DFT results

PBEsol gives SrAl2TiO6 [#155] (remark: doubtful) a me* of 1.56 m_e.
SevenNet-0+D3(BJ) (machine-learned potential) gives W4S5Te3 [Pm] (at 2 GPa) a mean atomic volume of 19 Å^3/atom.
PBEsol predicts that ZrHfN2 [P4/mmm] has a mean atomic volume of 12 Å^3/atom.
SevenNet-0 (machine-learned potential) gives PbCaTi2O6 [#123] a formation energy from the elements of -2.7 eV atom⁻¹.
PBEsol gives hexagonal molybdenum monophosphide a DOS within ~0.2 eV of EF of 0.383 states/eV per atom and a mean Fermi velocity ⟨vF⟩ of 6.330 10⁵ m/s.
r2SCAN predicts that Y2TaNbO8 [#71] has a density ρ of 6.045 g/cm^3, a ⟨dNN⟩ of 2.021 Å, an a of 6.460 Å, a unit-cell parameter b of 6.915 Å, a c of 7.129 Å and a mean distance d_avg of the 6 nearest atoms from the Y site of 2.242 Å.
In the lab, SiC (P63mc) shows a volume of 10.36 Å³/atom (6-layer polytype, diffraction). AM05 gives moissanite-6H (carborundum) a mean atomic volume of 10 Å^3/atom.
Experiment gives TaN (P6/mmm) a volume of 11.31 Å³/atom (diffraction). SevenNet-l3i5 (machine-learned potential) predicts that δ-TaN [Fm-3m] has a mean atomic volume of 11 Å^3/atom.
LAK predicts that lithium scandium tetrafluoride [#166] (remark: doubtful) has a harmonic average of the effective mass of holes over crystal directions of 2.683 m_e.
LDA predicts that SnBiSbTe4 [#160] (remark: doubtful: it includes the strain energy of another functional's geometry) has a formation energy from the elements of -0.1 eV atom⁻¹.
PBEsol gives RuSi2 [#225] a DOS within ~0.2 eV of EF of 0.734 states/eV per atom and a mean Fermi velocity ⟨vF⟩ of 5.722 10⁵ m/s.
PBE gives ordered GaAs0.25Sb0.75 [#38] (-1% uniaxial strain parallel to [010]) an a of 4.321 Å, a unit-cell parameter b of 8.549 Å, a c of 12.24 Å, a density ρ of 5.281 g/cm^3, a ⟨dNN⟩ of 2.590 Å and a shortest As–neighbor distance in the first coordination shell of 2.530 Å.